First-principles data

When tetragonal PbSi₉ (I4̄m2, No. 119) is calculated with GGA-PBEsol, the theoretical density is 3.534 g cm⁻³, the ⟨dNN⟩ is 2.390 Å, the cell length a is 3.928 Å, the cell parameter along the c axis is 28.01 Å and the average of the 4 shortest interatomic distances from the Pb site is 2.593 Å.
When orthorhombic Ga₃N₂P (Imm2, No. 44) is calculated with GGA-PBE, the theoretical density is 5.160 g cm⁻³, the ⟨dNN⟩ is 2.041 Å, the cell length a is 3.438 Å, the unit-cell edge length b is 10.36 Å, the cell parameter along the c axis is 4.848 Å and the mean first-shell distance ⟨R⟩ for the Ga site is 2.017 Å.
When hexagonal AgK₅Te₃ (P6̄2m, No. 189) is calculated with GGA-PBEsol, the theoretical density is 2.980 g cm⁻³, the ⟨dNN⟩ is 3.119 Å, the cell length a is 9.381 Å, the cell parameter along the c axis is 5.017 Å and the mean first-shell distance ⟨R⟩ for the Te site is 2.740 Å.
We ran GGA-PBE on GeSi2C3 (P3m1) and found that its theoretical density is 4.095 g cm⁻³, its ⟨dNN⟩ is 1.910 Å, its cell length a is 3.158 Å, its cell parameter along the c axis is 7.739 Å and its average of the 4 shortest interatomic distances from the Ge site is 1.970 Å.
When CaGe2 (P-3m1) is calculated with GGA-PBE, the theoretical density is 4.347 g cm⁻³, the ⟨dNN⟩ is 2.731 Å, the cell length a is 4.069 Å, the cell parameter along the c axis is 4.938 Å and the d_min(Ca–any atom) is 3.052 Å.
When hexagonal hafnium disilicide (P6/mmm, No. 191) is calculated with GGA-PBEsol, the theoretical density is 8.113 g cm⁻³, the ⟨dNN⟩ is 2.514 Å, the cell length a is 4.033 Å, the cell parameter along the c axis is 3.409 Å and the d_min(Hf–any atom) is 2.886 Å. In the lab, HfSi2 (Cmcm) shows a density of 7.98 g/cm³.
When monoclinic AlGaLi₂O₄ (P2/m, No. 10) (at p = 7.5 GPa) is calculated with GGA-PBE, the theoretical density is 4.372 g cm⁻³, the ⟨dNN⟩ is 1.975 Å and the average of the 2 shortest interatomic distances from the Li site is 2.091 Å.
We ran r²SCAN on Hf3TiO8 (P-43m) and found that its theoretical density is 9.181 g cm⁻³, its ⟨dNN⟩ is 1.994 Å, its cell length a is 5.048 Å and its average of the 4 shortest interatomic distances from the Ti site is 1.857 Å.
When trigonal HfCSi₂Te₈ (P3m1, No. 156) is calculated with PBE+D3(BJ), the theoretical density is 3.267 g cm⁻³, the ⟨dNN⟩ is 2.413 Å, the cell length a is 7.443 Å, the cell parameter along the c axis is 13.43 Å and the average of the 4 shortest interatomic distances from the Hf site is 2.722 Å.
We ran GGA-PBE on cubic Pb₂KO₆I (Fm3̄m, No. 225) and found that its theoretical density is 7.055 g cm⁻³, its ⟨dNN⟩ is 2.180 Å, its cell length a is 8.603 Å and its average of the 6 shortest interatomic distances from the K site is 2.403 Å.
When CuAu-ordered In₀.₅Ga₀.₅P is calculated with GGA-PBEsol, the theoretical density is 4.531 g cm⁻³, the ⟨dNN⟩ is 2.415 Å, the cell length a is 3.987 Å, the cell parameter along the c axis is 5.684 Å and the average of the 4 shortest interatomic distances from the P site is 2.450 Å.
When tetragonal Mn₂Ni₃Pd₃N₂ (P4mm, No. 99) is calculated with GGA-PBE, the theoretical density is 8.308 g cm⁻³, the ⟨dNN⟩ is 2.103 Å, the cell length a is 4.001 Å, the cell parameter along the c axis is 7.906 Å and the average of the 12 shortest interatomic distances from the Mn site is 2.821 Å.
We ran GGA-PBEsol on monoclinic Al₃Sc₂YN₆ (C2/m, No. 12) and found that its theoretical density is 4.489 g cm⁻³, its cell length a is 9.804 Å and its unit-cell edge length b is 4.408 Å.
We ran GGA-PBE on In3ScAl2N6 (Cm) and found that its theoretical density is 5.264 g cm⁻³, its ⟨dNN⟩ is 2.003 Å, its cell length a is 12.56 Å, its unit-cell edge length b is 3.407 Å, its cell parameter along the c axis is 8.056 Å and its β angle of the conventional unit cell is 105.2 °.
We ran rev-vdW-DF2 on hexagonal gallium(II) telluride and found that its theoretical density is 5.327 g cm⁻³, its ⟨dNN⟩ is 2.572 Å, its cell length a is 4.102 Å, its cell parameter along the c axis is 16.89 Å and its d_min(Ga–any atom) is 2.451 Å. When it is measured, a = 4.06, c = 16.96 Å (GaS type). When GaTe (monoclinic, C2/m) is measured, the density is 5.44 g/cm³.
When Ag2Au (P63/mmc) (at 6 GPa) is calculated with GGA-PBEsol (remark: doubtful), the theoretical density is 13.91 g cm⁻³.
When orthorhombic Te₂Ta₂Se₉ (Fdd2, No. 43) is calculated with GGA-PBEsol, the theoretical density is 6.376 g cm⁻³, the ⟨dNN⟩ is 2.508 Å, the cell length a is 9.187 Å, the unit-cell edge length b is 34.60 Å, the cell parameter along the c axis is 8.705 Å and the mean first-shell distance ⟨R⟩ for the Se site is 2.557 Å.
When monoclinic SrC₂N₂Te₂ (C2/c, No. 15) is calculated with GGA-PBEsol, the theoretical density is 4.069 g cm⁻³, the ⟨dNN⟩ is 1.633 Å, the cell length a is 11.22 Å, the unit-cell edge length b is 6.888 Å, the cell parameter along the c axis is 8.341 Å and the β angle of the conventional unit cell is 90.65 °.
When Ru2RhAgAl4 (R-3m) is calculated with GGA-PBE, the theoretical density is 7.701 g cm⁻³, the ⟨dNN⟩ is 2.575 Å, the cell length a is 4.298 Å, the cell parameter along the c axis is 21.06 Å and the average of the 8 shortest interatomic distances from the Rh site is 2.584 Å.
When orthorhombic SiPBr (Ima2, No. 46) is calculated with PBE+D3(BJ), the theoretical density is 2.935 g cm⁻³, the ⟨dNN⟩ is 2.260 Å, the cell length a is 5.734 Å, the unit-cell edge length b is 4.908 Å, the cell parameter along the c axis is 11.18 Å and the average of the 2 shortest interatomic distances from the Br site is 2.480 Å.
When SiSn (Pmm2) is calculated with GGA-PBE, the theoretical density is 4.379 g cm⁻³, the ⟨dNN⟩ is 2.582 Å, the cell length a is 4.259 Å, the unit-cell edge length b is 4.298 Å, the cell parameter along the c axis is 12.16 Å and the average of the 4 shortest interatomic distances from the Sn site is 2.670 Å.
When monoclinic W₂NaS₄ (P2/m, No. 10) is calculated with GGA-PBE, the theoretical density is 6.286 g cm⁻³, the ⟨dNN⟩ is 2.506 Å, the cell length a is 5.598 Å, the unit-cell edge length b is 3.267 Å, the cell parameter along the c axis is 7.495 Å and the β angle of the conventional unit cell is 90.12 °.
We ran GGA-PBE on bracewellite (HCrO₂) and found that its theoretical density is 4.233 g cm⁻³, its ⟨dNN⟩ is 1.398 Å, its cell length a is 9.879 Å, its unit-cell edge length b is 3.010 Å, its cell parameter along the c axis is 4.486 Å and its average of the 6 shortest interatomic distances from the Cr site is 2.012 Å. As measured, it has a density of 4.47 g/cm³ (bracewellite, single crystal) and a = 9.86 Å (powder, X-ray diffraction, on the paper's own axes).
When cubic MoTa (Pm3̄m, No. 221) is calculated with r²SCAN, the theoretical density is 13.81 g cm⁻³, the ⟨dNN⟩ is 2.786 Å, the cell length a is 3.217 Å and the average of the 8 shortest interatomic distances from the Ta site is 2.786 Å.
We ran GGA-PBEsol on monoclinic ordered Hf₀.₅Zr₀.₅Se₂ (P2₁/m, No. 11) and found that its theoretical density is 7.243 g cm⁻³, its ⟨dNN⟩ is 2.678 Å, its cell length a is 7.256 Å, its unit-cell edge length b is 3.873 Å, its cell parameter along the c axis is 9.892 Å and its β angle of the conventional unit cell is 105.0 °.
We ran r²SCAN on tetragonal ordered Ru₂Sb₀.₅P₀.₅ (P4mm, No. 99) and found that its theoretical density is 10.10 g cm⁻³, its ⟨dNN⟩ is 2.368 Å, its cell length a is 3.853 Å, its cell parameter along the c axis is 6.166 Å and its average of the 9 shortest interatomic distances from the Sb site is 2.717 Å.
When orthorhombic SnGeC (Imm2, No. 44) is calculated with r²SCAN, the theoretical density is 6.472 g cm⁻³, the ⟨dNN⟩ is 2.162 Å, the cell length a is 3.273 Å, the unit-cell edge length b is 12.21 Å, the cell parameter along the c axis is 5.224 Å and the average of the 4 shortest interatomic distances from the C site is 2.089 Å.
We ran GGA-PBEsol on monoclinic ordered In₀.₄Sc₀.₆N (C2/m, No. 12) and found that its theoretical density is 6.130 g cm⁻³, its ⟨dNN⟩ is 2.229 Å, its cell length a is 10.17 Å, its unit-cell edge length b is 4.547 Å, its cell parameter along the c axis is 7.173 Å and its β angle of the conventional unit cell is 134.8 °.
We ran GGA-PBEsol on trigonal Co₃NiPt (P3m1, No. 156) and found that its theoretical density is 11.43 g cm⁻³, its ⟨dNN⟩ is 2.348 Å, its cell length a is 3.829 Å, its cell parameter along the c axis is 4.925 Å and its mean first-shell distance ⟨R⟩ for the Co site is 2.449 Å.
When α-Ti (P63/mmc) is calculated with GGA-PBEsol, the theoretical density is 4.763 g cm⁻³, the ⟨dNN⟩ is 2.840 Å, the cell length a is 2.897 Å, the cell parameter along the c axis is 4.591 Å and the average of the 12 shortest interatomic distances from the Ti site is 2.869 Å. In the lab, it shows a density of 4.54 g/cm³ (hexagonal) and a = 2.95, c = 4.688 Å (A3 (hcp)).
We ran rev-vdW-DF2 on tetragonal FeCrSe₂ (P4̄m2, No. 115) and found that its theoretical density is 5.904 g cm⁻³, its ⟨dNN⟩ is 2.385 Å, its cell length a is 3.583 Å, its cell parameter along the c axis is 5.823 Å and its average of the 8 shortest interatomic distances from the Cr site is 2.460 Å.
When hexagonal tin carbide (P6₃mc, No. 186) (P63mc (form 1) before relaxation) is calculated with GGA-PBE, the theoretical density is 6.605 g cm⁻³, the ⟨dNN⟩ is 2.200 Å, the cell length a is 3.594 Å, the cell parameter along the c axis is 11.75 Å and the d_min(Sn–any atom) is 2.200 Å.